First-principles data

| crystal | space group | case | functional | remark | result | lab value |
|---|---|---|---|---|---|---|
| BeCdZn$_4$S$_2$TeSe$_3$ | P1, no. 1 | - | HSE06 | doubtful: it includes the strain energy of another functional's geometry | excess enthalpy over a mechanical mixture of C2 Be$_2$Zn$_4$S$_2$TeSe$_3$ and C2 Cd$_2$Zn$_4$S$_2$TeSe$_3$ -8.542 meV per atom | - |
| niobium molybdenum nitride (NbMoN) | P4/nmm, no. 129 | (001) plane strained biaxially by +2%, remaining dimensions unchanged | r²SCAN | - | average nearest-neighbour interatomic distance 2.182 angstrom; shortest center-to-vertex distance in the N coordination polyhedron 2.150 angstrom; maximum distance from N to its first-shell neighbors 2.283 angstrom | - |
| magnesium gallium oxide (MgGa$_5$O$_8$) | F$\bar{4}$3m, no. 216 | - | HSE06 | - | formation energy -1.93 eV/atom | - |
| CaMgIn2I6 | Pm | - | HISS | - | calculated VBM–CBM gap 3.22 eV | - |
| Ti$_3$Ni$_2$Ga intermetallic | P4/mmm, no. 123 | - | r²SCAN | - | average DOS within approximately ±0.2 eV of the Fermi level 0.995 states/eV per atom | - |
| francium silver bromide (FrAg$_4$Br$_5$) | Immm, no. 71 | - | PBEsol | - | lowest q = 0 optical phonon frequency ν$_{opt}$ (minus sign if imaginary) -80.77 cm⁻¹ | - |
| FeNi4 | I4/m | - | SevenNet-0 (machine-learned potential) | - | V/N 10.9 Å3/atom | - |
| V$_2$Ir$_3$Al intermetallic | P4/mmm, no. 123 | - | SevenNet-l3i5 (machine-learned potential) | - | shear modulus (VRH average) 71.15 GPa; aggregate Young's modulus Y (VRH) 193.7 GPa; elastic stiffness coefficient c$_{11}$ 354.1 GPa; elastic stiffness coefficient c$_{12}$ 148.0 GPa; elastic stiffness coefficient c$_{13}$ 199.7 GPa; elastic stiffness coefficient c$_{33}$ 295.6 GPa | - |
| NbTa$_2$Mo$_6$ intermetallic | P$\bar{3}$1m, no. 162 | - | PET-OMat-S (machine-learned potential) | - | elastic stiffness coefficient c$_{44}$ 99.27 GPa; Hill-averaged Poisson ratio 0.334; v$_L$ (polycrystal) 5.463 km s⁻¹; S-wave velocity of the polycrystalline material 2.726 km s⁻¹; θ$_D$ from elastic constants 357.6 K | - |
| lutetium gold germanide (LuAuGe) | P6$_3$mc, no. 186 | uniaxial strain ε = -2% along [1$\bar{1}$00] | PET-OMAD-S (machine-learned potential) | - | energy relative to the unstrained structure 2.660 meV per atom; uniaxial stress (+ tensile, − compressive) -2.233 GPa | - |
| MgGeZn$_2$O$_4$ | Pmm2, no. 25 | - | r2SCAN-L | doubtful: it includes the strain energy of another functional's geometry | formation energy -1.68 eV/atom | - |
| Hf2Ti3Rh | R-3m | - | PBEsol | - | average DOS within approximately ±0.2 eV of the Fermi level 1.239 states/eV per atom; shear modulus (VRH average) 52.94 GPa; aggregate Young's modulus Y (VRH) 141.2 GPa; elastic stiffness coefficient c$_{11}$ 208.4 GPa; elastic stiffness coefficient c$_{12}$ 97.21 GPa; elastic stiffness coefficient c$_{13}$ 106.2 GPa | - |
| BaSiSe3 | C2/m | - | LDA | - | orientationally averaged effective hole mass (harmonic average) 1.062 mₑ | - |
| TeS$_2$ | C2, no. 5 | (100) plane strained biaxially by +3.6%, remaining dimensions unchanged | PET-OMAD-S+D3(BJ) (machine-learned potential) | doubtful: it relaxed to a cell whose proportions differ from the given one's by over 8% | energy relative to the unstrained structure 18.99 meV per atom; mean in-plane stress σ$_∥$ (positive = tensile) 3.286 GPa | - |
| cobalt silicide (Co$_2$Si) | Fm$\bar{3}$m, no. 225 | -1% (001) biaxial strain | LDA | - | V/N 11.4 Å3/atom | unstrained Co2Si (Pnma): volume 10.89 Å³/atom (diffraction) |
| wolframite-type InVO$_4$ | - | -1.5% (001) biaxial strain | HSE06 | - | calculated minimum direct band gap 3.031 eV | - |
| TiSi$_2$S$_6$ | P$\bar{3}$1m, no. 162 | - | HSE06 | - | shear modulus (VRH average) 68.47 GPa; aggregate Young's modulus Y (VRH) 171.0 GPa; elastic stiffness coefficient c$_{11}$ 212.9 GPa; elastic stiffness coefficient c$_{12}$ 79.71 GPa; elastic stiffness coefficient c$_{13}$ 69.40 GPa; elastic stiffness coefficient c$_{33}$ 168.1 GPa | - |
| sodium lead cadmium chloride (Na$_2$PbCdCl$_6$) | R3, no. 146 | uniaxial strain ε = +1% along [1$\bar{1}$00] | HSE06 | - | calculated VBM–CBM gap 4.57 eV | - |
| NbRhSi | F-43m | - | PET-OMAD-S (machine-learned potential) | - | lowest q = 0 optical phonon frequency ν$_{opt}$ (minus sign if imaginary) 252.7 cm⁻¹; orientation-averaged phonon thermal conductivity at 300 K 36.41 W/(m·K); mean κ$_{lat}$ of the monoisotopic crystal at T = 300 K 36.55 W/(m·K) | - |
| Pt$_3$In$_4$ intermetallic | R$\bar{3}$m, no. 166 | - | rev-vdW-DF2 | - | average DOS within approximately ±0.2 eV of the Fermi level 0.376 states/eV per atom | - |
| scandium nitride (Sc$_2$N) | P6$_3$mc, no. 186 | - | PET-MAD-S 1.6 (machine-learned potential) | - | formation energy -1.43 eV/atom | - |
| zirconium titanium arsenide (ZrTiAs) | I4/mmm, no. 139 | - | PBEsol | - | lowest q = 0 optical phonon frequency ν$_{opt}$ (minus sign if imaginary) 118.6 cm⁻¹ | - |
| HgPbS | P3m1 | - | MS0 | - | V/N 28.7 Å3/atom | - |
| chalcopyrite ZnSnP$_2$ | - | - | PBEsol | without LO-TO splitting | highest Γ-point phonon frequency 350 cm⁻¹ | - |
| sodium aluminum indium hydride (Na$_2$AlInH$_8$) | Amm2, no. 38 | - | r²SCAN | - | formation energy -0.11 eV/atom | - |
| Rb4H4TeSSe2 | Cm | - | r2SCAN+D3(BJ)-ATM+SOC | - | V/N 29.3 Å3/atom | - |
| HfTi$_2$GeC$_4$ | P3m1, no. 156 | - | SevenNet-0 (machine-learned potential) | doubtful: it relaxed to a cell whose proportions differ from the given one's by over 8% | lowest q = 0 optical phonon frequency ν$_{opt}$ (minus sign if imaginary) 86.05 cm⁻¹ | - |
| hafnium nickel silicide (HfNiSi$_4$) | R$\bar{3}$m, no. 166 | - | PBEsol | - | shear modulus (VRH average) 72.33 GPa; aggregate Young's modulus Y (VRH) 185.7 GPa; elastic stiffness coefficient c$_{11}$ 220.0 GPa; elastic stiffness coefficient c$_{12}$ 109.9 GPa; elastic stiffness coefficient c$_{13}$ 84.64 GPa; elastic stiffness coefficient c$_{33}$ 293.6 GPa | - |
| TiAl3-type VPd$_3$ | - | +2% (001) biaxial strain | LDA (VWN) | - | net magnetization 0.06 Bohr magnetons per atom | - |
| Mg$_2$Zn$_2$S$_3$Te | R3m, no. 160 | +1.5% (0001) biaxial strain | PBEsol | - | lowest q = 0 optical phonon frequency ν$_{opt}$ (minus sign if imaginary) 30.63 cm⁻¹ | - |
| Sr$_5$Mg intermetallic | P$\bar{6}$m2, no. 187 | - | PBEsol | - | average DOS within approximately ±0.2 eV of the Fermi level 1.244 states/eV per atom; Drude ħω_p (rms average over x, y and z) 1.992 eV; intraband plasma frequency ω$_p$ (E ∥ ab) 1.903 eV; c-axis Drude plasma frequency 2.161 eV; direction-averaged resistivity scaling figure of merit (ρ$_{0λ}$) 35.27 10⁻¹⁶ Ω m²; ρ$_{0λ}$ within the basal plane 39.74 10⁻¹⁶ Ω m² | - |
| Sm$_6$Zn$_2$CuAl$_3$ intermetallic | Cmmm, no. 65 | - | LDA | - | net magnetization 2.95 Bohr magnetons per atom | - |